## TiNi4Au [F-43m], at 10 GPa
HSE06 results
density of states within about 0.2 eV of the Fermi level: 0.361 states/eV per atom

## IrCo3Ni [Imm2]
rVV10 results
density of states within about 0.4 eV of the Fermi level: 1.384 states/eV per atom
largest spin moment on one atom: 1.710 μB

## Ti3Ru3IrPt2Sn3 [Imm2], [100] axis strained uniaxially by +2.25%
HSEsol results
computed band gap: 0.00 eV

## Y2FeCoGe4 [P1]
PBEsol results
volume: 17.3 Å³ per atom

## Ta3TiW2Pt2 [I4mm]
MACE-MPA-0 (machine-learned potential) results
energy of formation: -0.38 eV per atom

## SnGe2S3 [P2_1/m]
HSE06 results
computed smallest direct gap: 0.852 eV

## 84R-silicon carbide [R3m]
PBEsol results
computed smallest direct gap: 2.972 eV
measured: SiC (3C, F-43m): smallest direct gap 5.8 eV (X5v-X1c critical point transition, assigned with band calculation, reflectivity)

## Cs2PtF6 [Fm-3m], on the lattice of Cs2NiF6
HSE06 results
computed smallest direct gap: 4.919 eV

## Fe4RhPd3 [P4/mmm]
r2SCAN results
density: 9.777 g/cm³
mean distance to the nearest neighbour: 2.640 Å
lattice constant a: 2.763 Å
lattice constant c: 14.36 Å
mean distance from the Rh site to its 12 nearest neighbours: 2.647 Å

## C4H4GaI3N2 [P-1], under 6 GPa
r2SCAN+D3(BJ) results
computed smallest direct gap: 2.243 eV

## Au2Ga [Fm-3m]
HSE06 results
density of states within about 0.2 eV of the Fermi level: 0.307 states/eV per atom
mean Fermi velocity: 14.59 10⁵ m/s

## ordered Hf0.5Ti1.5N [P4mm]
r2SCAN results
elastic constant C33: 289.8 GPa
elastic constant C44: 123.5 GPa
Poisson's ratio (Hill average): 0.248
longitudinal speed of sound in a polycrystal: 6.907 km/s
transverse speed of sound in a polycrystal: 4.000 km/s
elastic Debye temperature: 561.7 K

## Cl (chlorine) [Cmce], under 1.5 GPa
DD-PBE0 results
computed smallest direct gap: 5.280 eV

## ordered Ba0.5Ca0.5LiBi2 [Imma]
PBEsol results
remark: doubtful
density of states within about 0.4 eV of the Fermi level: 0.606 states/eV per atom

## Ga5Al3TeSe7 [P3m1], at 3 GPa
r2SCAN+D3(BJ) results
mean electron mass: 0.44 electron masses

## SiHBr3 [P63], at 2 GPa
HSE06+D3 results
change in volume: -21.59 %

## Y3AlO6 [R3], under 3 GPa
HSE06@PBE results
computed smallest direct gap: 6.505 eV

## C6H6N4O2 [P-1], under 4 GPa
r2SCAN+D3(BJ)-ATM results
volume: 7.9 Å³ per atom
measured: C6H6N4O2 (P-1) at ambient pressure: volume 9.31 Å³/atom (153 K, diffraction)

## Cr3C2 (chrome carbide) [P4/mbm], ε_biax = +1% in the (110) plane
OFR2 results
volume: 8.4 Å³ per atom
measured: unstrained Cr3C2 (Pnma): volume 8.98 Å³/atom (diffraction)

## Sr2CuCrO3S [Pmmn], spins 90° spiral
PBEsol results
mean distance to the nearest neighbour: 2.170 Å

## PbAu2GeO4 [I222]
HSE06 results
energy of formation: -0.74 eV per atom

## BaTaAs2 [P6_3/mmc]
LDA results
energy of formation: -0.72 eV per atom

## bromoform (CHBr3) [P63], at 4 GPa
mBEEF results
mean electron mass: 1.99 electron masses

## Sc2Te [P6_3mc]
r2SCAN results
density of states within about 0.2 eV of the Fermi level: 1.327 states/eV per atom